Simulation summary

formula & symmetry & system & functional & remark & result & expt. \\
\hline
Zr2WSiO8 & R3m & - & HSE06 & doubtful: a missing or small moment may come from starting with too little spin, or none & theoretical band gap 0.00 eV & - \\
ZrCr2Nb2N5 & Imm2 & - & PET-OMat-S (machine-learned potential) & not the ground state; without LO-TO splitting & highest zone-center phonon frequency 568 cm-1 & - \\
MnFe3 & R-3m & -0.5% isotropic strain within the (11-20) plane & PBEsol & - & density of states within about 0.2 eV of the Fermi level 1.149 states/eV per atom; mean Fermi velocity 2.764 10⁵ m/s; spin polarisation near the Fermi level 48.38 %; largest spin moment on one atom 2.032 μB; energy relative to the unstrained cell 0.825 meV/atom; mean in-plane stress, positive in tension -2.388 GPa & - \\
sudburyite (palladium antimonide) & P63/mmc & initialized in the P63/mmc phase & RPBE & - & volume 21.7 Å³/atom & volume 20.10 Å³/atom (diffraction) \\
copper(I) iodide (CuI) & P3m1 & -1% isotropic strain within the (0001) plane & PBE+D3 & - & hole mass (harmonic mean over directions) 0.683 m_e & unstrained CuI (γ, F-43m): hole mass 1.4 m_e \\
MoB-type tungsten monoboride & - & - & PBEsol & - & volume 10.3 Å³/atom & volume 10.27 Å³/atom (diffraction) \\
orthorhombic antimony selenide & Pnma & -0.75% isotropic strain within the (100) plane & r2SCAN+D3(BJ) & - & energy relative to the unstrained cell 0.768 meV/atom; mean in-plane stress, positive in tension -0.566 GPa & - \\
ordered Hf0.5Zr0.5O2 & P4/mmm & - & CHGNet 0.3.0 (machine-learned potential) & - & volume 11.1 Å³/atom & - \\
RbGaH4 & I-4m2 & - & vdW-DF-cx & - & hole mass (harmonic mean over directions) 0.969 m_e & - \\
InAlTe3 & R-3 & - & PBEsol & doubtful & density of states within about 0.2 eV of the Fermi level 0.022 states/eV per atom & - \\
GeSi2 & P3m1 & - & HSE06 & - & theoretical smallest direct gap 1.290 eV & - \\
ordered Mg0.5Zn0.5S0.75Se0.25 & P3m1 & - & HSE06 & - & theoretical smallest direct gap 2.999 eV & - \\
ordered Mg0.5Zn0.5Se & P3m1 & -1.6% isotropic strain within the (0001) plane & PET-MAD-S 1.6 (machine-learned potential) & - & energy relative to the unstrained cell 3.992 meV/atom; mean in-plane stress, positive in tension -1.662 GPa & - \\
InScN2 & I-42d & - & LDA & - & hole mass (harmonic mean over directions) 1.620 m_e & - \\
Ru2CoNiSi8 & Cm & -2% uniaxial strain parallel to [001] & r²SCAN & - & density of states within about 0.4 eV of the Fermi level 0.267 states/eV per atom; energy relative to the unstrained cell 3.344 meV/atom; uniaxial stress, positive in tension -3.913 GPa & - \\
hafnium oxide (HfO2) & P42/nmc & - & r²SCAN & - & hole mass (harmonic mean over directions) 1.159 m_e & - \\
Rb2ZrWCl6 & P-3m1 & fixed Cs2ZrWCl6 cell & HSE06@PBE & - & theoretical smallest direct gap 0.964 eV & - \\
V4InC3 & P63/mmc & +4.5% isotropic strain within the (0001) plane & PET-OMAD-S (machine-learned potential) & - & energy relative to the unstrained cell 45.57 meV/atom; mean in-plane stress, positive in tension 14.48 GPa & - \\
sodium niobate (NaNbO3) & Amm2 & - & PBEsol & - & bulk modulus 155 GPa & NaNbO3 (Pbcm): bulk modulus 157.5 GPa (298 K) \\
HfNiGe & F-43m & - & GW (G₀W₀@LDA) & - & theoretical smallest direct gap 1.739 eV & - \\
tin tetrachloride (SnCl4) & P2/c & - & optB88-vdW & doubtful & hole mass (harmonic mean over directions) 1.524 m_e & - \\
SnGe2N4 & R3m & - & PET-OMAD-S (machine-learned potential) & - & lowest optical phonon at the zone centre (negative if imaginary) 124.5 cm⁻¹ & - \\
bismuth triiodide (BiI3) & - & 2D form & PBE & - & electron affinity 4.03 eV & - \\
ordered HfGe0.5Si0.5O4 & I-4 & -3% isotropic strain within the (110) plane & PBE & - & mean in-plane stress, positive in tension -11.25 GPa & - \\